First-principles data

Q: What does TASK give for Nowotny–Juza LiZnP (r2SCAN-optimized structure)?
A: The calculated Eg (direct) is 3.01 eV.

Q: What does LAK give for haydeeite (Cu3Mg(OH)6Cl2)?
A: The net magnetization is 0.17 μ_B/atom.

Task: estimate the HSEsol result for CoGa2O4 (space group Imma).
Answer: ε∞ 3.92

Measurements on Na2Te (Fm-3m) find a formation enthalpy of -334.7 kJ/mol (cubic, 298 K).
Task: estimate the RPBE result for Na2Te (space group Fm-3m).
Answer: E_f -0.95 eV per atom

Q: What does r2SCAN+D4 give for CePt2 (space group Fd-3m)?
A: The E_f is -1.12 eV per atom.

Experimentally, ScSi (Cmcm) has a = 3.988, b = 9.882, c = 3.659 Å (powder, experimental cell quoted from ICSD 42946, on the paper's own axes).
Task: estimate the DFT (PBE) result for CrB-type ScSi (space group Cmcm).
Answer: lattice constant b 9.910 Å and c lattice constant 3.669 Å

Measurements on CsOs2O6 (Fd-3m) find a Debye temperature of 232 K (β-pyrochlore).
Q: What does MS2 give for CsOs2O6 (space group Fd-3m)?
A: The sound velocity, longitudinal is 5.88 km/s, the transverse speed of sound is 3.41 km/s and the Debye temperature θD is 461 K.

Q: What does r2SCAN meta-GGA give for lacunar spinel GaV4S8 (space group F-43m)?
A: The polycrystalline shear modulus G is 50.6 GPa, the E_iso is 126 GPa, the polycrystalline Poisson's ratio ν is 0.242, the elastic modulus C11 is 137 GPa, the elastic modulus C12 is 53.2 GPa and the elastic modulus C13 is 53.2 GPa.